Simulation summary

We ran MACE-MPA-0 (machine-learned potential) on Mn2Fe5Ni3 [P2/m, no. 10] and found that its lowest optical phonon frequency at Γ (imaginary shown as negative) is 82.56 cm⁻¹.
We ran HISS on Ba3Ag2Sb4 [C2/m, no. 12] and found that its calculated band gap is 0.00 eV.
We ran r2SCAN-L on Hf4TiSe5Te5 [P3m1] and found that its calculated band gap is 0.00 eV.
We ran DFT (PBEsol) on Cr4Mg2CAs [P-3m1] and found that its single-crystal elastic constant C13 is 71.72 GPa, its single-crystal elastic constant C33 is 258.7 GPa, its single-crystal elastic constant C44 is 75.54 GPa, its largest local magnetic moment (spin contribution) is 0.201 μ_B, its Hill-averaged Poisson ratio is 0.240 and its longitudinal sound speed in the polycrystalline material is 6.702 km s⁻¹.
When Sr2AgMg [P21/m] is calculated with DFT (PBEsol), the volume is 33.9 Å³/atom.
We ran r2SCAN+D3(BJ) on BaVI4 [P2/m] (remark: doubtful) and found that its hole effective mass m_h* harmonically averaged over directions is 2.699 m0.
When Nb7Rh6 [R-3m] is calculated with SevenNet-0 (machine-learned potential), the single-crystal elastic constant C44 is 24.11 GPa, the Hill-averaged Poisson ratio is 0.420, the longitudinal sound speed in the polycrystalline material is 5.010 km s⁻¹, the aggregate shear-wave velocity V_S is 1.865 km s⁻¹ and the θ_D from elastic constants is 247.6 K.
When B4P3Bi [Amm2, no. 38] is calculated with r2SCAN meta-GGA, the bulk elastic modulus is 139 GPa.
We ran DFT (PBEsol) on Nb7C2N5 [Immm, no. 71] (Immm site ordering, fraction of unlike pairs = 48%) and found that its volume is 10.7 Å³/atom.
When SrAsP2 [P-1, no. 2] is calculated with B1WC, the calculated lowest direct band-gap energy E_dir is 1.653 eV.
When ZnSnO2 [Imma, no. 74] is calculated with MACE-MPA-0+D3(BJ) (machine-learned potential), the volume is 17.2 Å³/atom.
When MoCo3 [I4/mmm, no. 139] is calculated with DFT (PBEsol), the magnetic moment is 0.41 μ_B/atom.
We ran HSE06+D3(BJ) on NbSn3SSe7 [P3m1, no. 156] and found that its volume is 23.1 Å³/atom.
We ran r2SCAN meta-GGA on CoPt3Fe12 [P4/mmm, no. 123] and found that its magnetic moment is 2.31 μ_B/atom.
We ran DFT (PBEsol) on Ni7CuN2 [P4/mmm, no. 123] and found that its magnetic moment is 0.20 μ_B/atom.
We ran rev-vdW-DF2 on VPtSe3Te [Cm, no. 8] and found that its volume is 21.9 Å³/atom.
When YCo [Cmcm] (-3% uniaxial strain along [100], other dimensions held) is calculated with mBEEF, the mean density of states in a window of roughly ±0.2 eV centred on E_F is 0.849 states/eV per atom, the Fermi velocity averaged over the Fermi surface is 1.945 10⁵ m/s, the E(ε) − E(0) is 6.912 meV atom⁻¹ and the uniaxial stress σ (positive in tension) is -3.435 GPa.
When W2C [Pnma, no. 62] is calculated with r2SCAN meta-GGA, the crystal density is 16.85 g/cc, the nearest-neighbor distance averaged over all atoms is 2.122 Å, the length of lattice vector a is 10.52 Å, the cell length b is 3.049 Å, the c-axis lattice parameter is 4.667 Å and the average distance from the W site to its 3 nearest neighbors is 2.124 Å. In the lab, W2C (hexagonal) shows a density of 17.34 g/cm³ (theoretical density).
When CaSiN2 [I-42d, no. 122] is calculated with SCAN+rVV10, the volume is 11.9 Å³/atom. Measurements on CaSiN2 (Pbca) find a volume of 12.11 Å³/atom (150 K, diffraction).
When Hg3GeO4 [P1, no. 1] is calculated with MACE-MPA-0+D3(BJ) (machine-learned potential) (remark: without LO-TO splitting), the highest Γ-point phonon frequency is 722 cm⁻¹.
We ran rMS-RPBEl on Al6PAs2Sb3 [P1, no. 1] (using the Ga6PAs2Sb3 cell parameters) and found that its calculated lowest direct band-gap energy E_dir is 1.039 eV.
When Ca4Au3Sb [I4/mmm, no. 139] is calculated with PET-MAD-S 1.6 (machine-learned potential) (remark: without LO-TO splitting), the highest Γ-point phonon frequency is 218 cm⁻¹.
When La3Ag2NiGa2Sn [Cm, no. 8] is calculated with r2SCAN meta-GGA, the mean density of states in a window of roughly ±0.4 eV centred on E_F is 0.621 states/eV per atom and the configurational energy (Amm2 ordering taken as zero) is 3.426 meV atom⁻¹.
When ScHfSb [P4/nmm, no. 129] is calculated with HSE06 hybrid DFT (remark: doubtful: it includes the strain energy of another functional's geometry), the E_f is -0.77 eV per atom.